First-principles data

Task: estimate the r2SCAN result for CdZnO2 (Cmmm).
Answer: bulk modulus B 116 GPa

Task: estimate the MACE-MPA-0 (machine-learned potential) result for SnHfSiGeO8 (Cmm2, No. 35).
Answer: bulk modulus B 214 GPa

Q: What does PET-OMat-S (machine-learned potential) give for ordered Ta0.5Nb0.5P (Imm2, No. 44)?
A: The bulk modulus B is 197 GPa.

Task: estimate the PBE result for KRbSn2O3 (R-3m).
Answer: bulk modulus B 24 GPa

Q: What does rigid-ion Morse (force field) give for MgGeO3 (C2/m, No. 12)?
A: The bulk modulus B is 124 GPa.
When MgGeO3 (ilmenite, R-3) is measured, the bulk modulus is 195 GPa (diamond-anvil powder XRD).

Task: estimate the PET-OMat-S (machine-learned potential) result for Fe3NiSb7As (Pm).
Answer: bulk modulus B 88 GPa

Task: estimate the SevenNet-l3i5+D3(BJ) (machine-learned potential) result for HgSbAsO6 (P312, No. 149).
Answer: bulk modulus B 115 GPa

Task: estimate the PBE result for CdZn2Sb2P4 (P-42m, No. 111).
Answer: bulk modulus B 53 GPa

Task: estimate the PBE+D3(BJ) result for Pt4SeS7 (P3m1).
Answer: bulk modulus B 60 GPa

Task: estimate the PET-MAD-S 1.6+D3(BJ) (machine-learned potential) result for rhombohedral Bi2Se3.
Answer: bulk modulus B 34 GPa
When it is measured, the bulk modulus is 53 GPa (rhombohedral tetradymite, 300 K, high-pressure powder XRD).

Task: estimate the PET-MAD-S 1.6 (machine-learned potential) result for Cd2AsCl (P3m1, No. 156).
Answer: bulk modulus B 32 GPa

Q: What does PBEsol give for Hf2N2S (P63/mmc, No. 194)?
A: The bulk modulus B is 184 GPa.

Q: What does PET-OMAD-S (machine-learned potential) give for In6P4AsSb (Cm, No. 8)?
A: The bulk modulus B is 57 GPa.

Task: estimate the PBEsol result for diamond cubic Si.
Answer: bulk modulus B 94 GPa
When Si (Fd-3m) is measured, the bulk modulus is 97.6 GPa (diamond cubic, single crystal, 300 K, picosecond acoustics phonon imaging in DAC).

Task: estimate the MACE-MPA-0 (machine-learned potential) result for Nb4Ta2O15 (Cm, No. 8).
Answer: bulk modulus B 98 GPa

Task: estimate the SevenNet-l3i5 (machine-learned potential) result for FeCoSi4 (R-3m).
Answer: bulk modulus B 175 GPa

Task: estimate the SevenNet-l3i5 (machine-learned potential) result for SnMg2S3 (Immm, No. 71).
Answer: bulk modulus B 59 GPa

Q: What does PET-OMat-S (machine-learned potential) give for SnNi2Ti2Si (Pmn21, No. 31)?
A: The bulk modulus B is 138 GPa.

Q: What does PBEsol give for Ga5AlN6 (P31m, No. 157)?
A: The bulk modulus B is 191 GPa.

Task: estimate the PET-OMat-S (machine-learned potential) result for AuCu2Ni (P2/m, No. 10).
Answer: bulk modulus B 154 GPa

Task: estimate the PET-OMat-S (machine-learned potential) result for Ga6Al2In4As3Sb9 (Cm).
Answer: bulk modulus B 45 GPa

Q: What does GFN1-xTB (tight binding) give for Ge9Sn2C (Cm, No. 8)?
A: The bulk modulus B is 71 GPa.

Task: estimate the r2SCAN result for fcc Au.
Answer: bulk modulus B 154 GPa
Experiment gives it a bulk modulus of 171.7 GPa (cubic, 298 K, adiabatic).

Task: estimate the PET-OMAD-S+D3(BJ) (machine-learned potential) result for ordered CdSe0.5S0.5 (P-4m2, No. 115).
Answer: bulk modulus B 61 GPa

Task: estimate the PET-MAD-S 1.6 (machine-learned potential) result for In2Ga2As2SbP (Pm).
Answer: bulk modulus B 57 GPa

Q: What does MACE-MPA-0 (machine-learned potential) give for NiCoFe2 (Pmmm, No. 47)?
A: The bulk modulus B is 147 GPa.

Task: estimate the MACE-MPA-0 (machine-learned potential) result for TaMo2 (Cmcm).
Answer: bulk modulus B 303 GPa

Task: estimate the PBE+D3(BJ) result for AuAgK4P2 (C2/m, No. 12).
Answer: bulk modulus B 31 GPa

Q: What does PBEsol give for InLu2SbO6 (R3, No. 146)?
A: The bulk modulus B is 136 GPa.

Task: estimate the rigid-ion Morse (force field) result for Li4Si3GeO10 (P1).
Answer: bulk modulus B 73 GPa

Task: estimate the PET-MAD-S 1.6 (machine-learned potential) result for BiV6Sb3 (R3m, No. 160).
Answer: bulk modulus B 111 GPa

Q: What does PET-OMAD-S+D3(BJ) (machine-learned potential) give for AlIn4P3As2 (R3m, No. 160)?
A: The bulk modulus B is 68 GPa.